Calculated properties

Crystal & Space group & Theory & Remark & E$_{f}$ [eV atom⁻¹] & measured \\
\hline
TaTi$_{2}$N$_{3}$ (tantalum titanium nitride) & #8 & MACE-MPA-0 (machine-learned potential) & - & -1.34 & - \\
Pb2SnS2Te & Imm2 & LAK & doubtful: it includes the strain energy of another functional's geometry & -0.46 & - \\
yellow-phase CsPbI$_{3}$ & - & PBEsol & - & -1.21 & formation enthalpy -538.9 kJ/mol, or -1.117 eV/atom (solution calorimetry in DMSO) \\
KBa$_{2}$PCl$_{2}$ & #187 & PET-OMat-S (machine-learned potential) & - & -1.77 & - \\
TiV$_{3}$O$_{8}$ (titanium vanadium oxide) & #10 & revPBE & doubtful: it includes the strain energy of another functional's geometry & -2.43 & - \\
Nb$_{2}$O$_{5}$ (niobium oxide) & #139 & PBE & doubtful: it includes the strain energy of another functional's geometry & -2.53 & Nb2O5 (phase not stated): formation enthalpy -2.82 eV/atom (298 K, combustion calorimetry) \\
intermetallic V$_{3}$PdCu$_{3}$Mg & #99 & PET-MAD-S 1.6 (machine-learned potential) & - & 0.08 & - \\
ZrSnSe$_{4}$ (zirconium tin selenide) & #164 & r2SCAN & doubtful: it includes the strain energy of another functional's geometry & -1.01 & - \\
Mg$_{2}$Zn$_{4}$S$_{3}$Se$_{3}$ & #156 & PBEsol & - & -0.89 & - \\
ordered Sn$_{0.5}$Si$_{0.5}$O$_{2}$ & #4 & r2SCAN & doubtful: it includes the strain energy of another functional's geometry & -2.24 & - \\
Al$_{2}$B$_{4}$N$_{3}$Sb$_{3}$ & #38 & LDA & - & 0.27 & - \\
intermetallic Ti$_{2}$TaCo$_{3}$ & #123 & PBEsol & - & -0.33 & - \\
intermetallic Mn$_{2}$Co$_{2}$PdNi$_{3}$ & #25 & WC & - & -0.02 & - \\
Zr$_{3}$VTi$_{4}$Si$_{8}$ (zirconium vanadium titanium silicide) & #25 & PBE & - & -0.47 & - \\
ordered W$_{0.5}$Mo$_{0.5}$O$_{2}$ & #8 & RPBE & doubtful: it includes the strain energy of another functional's geometry & -1.74 & - \\
CaLaV2O6 & P21 & PBE+U & - & -3.10 & - \\